Hg6Sb3As (R-3m) | r2SCAN | mass per unit volume 8.983 g/cm³ | average nearest-neighbor distance ⟨dNN⟩ 2.827 angstrom | cell parameter a 9.234 angstrom | c-axis lattice parameter 12.35 angstrom | ⟨d⟩ from the Hg site to its 8 NNs 3.153 angstrom
In8GeSiO16 (P-1), at 4 GPa | PBEsol | electron band mass 0.21 mₑ
In3AuP4 (Pmmm) | LDA | density of electronic states g(E) within roughly 0.2 eV on either side of the Fermi level 0.369 states/eV per atom
ScNiAl (Amm2) | PBE | average volume per atom 15.6 Å³/atom
Hf2TaS3Se3 (P3m1) | LDA | calculated band gap Eg 0.00 eV
MgGaAlSe4 (I-4) | r2SCAN+D4 | static k value 8.0
In6PNAs4 (Pmm2), +2.4% biaxial strain in the (001) plane, other dimensions held | PBEsol | calculated band gap Eg 0.00 eV
Zn2HfSnO6 (R3) | PBE | average volume per atom 11.9 Å³/atom
CuV2O6 (P-1), (010) plane strained biaxially by -0.75% | PBEsol | cell parameter a 3.561 angstrom | lattice constant b 4.937 angstrom | c-axis lattice parameter 6.647 angstrom | mass per unit volume 3.930 g/cm³ | average nearest-neighbor distance ⟨dNN⟩ 1.732 angstrom | shortest bond length from V to its first coordination sphere 1.662 angstrom [experiment: CuV2O6 (P-1): a = 3.543 Å (diffraction, on the paper's own axes)]
Sc2InAlN4 (I-4m2) | PET-MAD-S 1.6 (machine-learned potential) (remark: without LO-TO splitting) | ω_max(Γ) 624 1/cm
tetragonal AgGaS2, (001) plane strained biaxially by +1% | PET-OMAD-S+D3(BJ) (machine-learned potential) | E_strain 0.833 meV per atom | mean biaxial stress (tension positive) 0.606 GPa
Ti2W3 (Fmmm), (010) plane strained biaxially by -2.25% | PET-MAD-S 1.6 (machine-learned potential) | E_strain 15.28 meV per atom | mean biaxial stress (tension positive) -7.145 GPa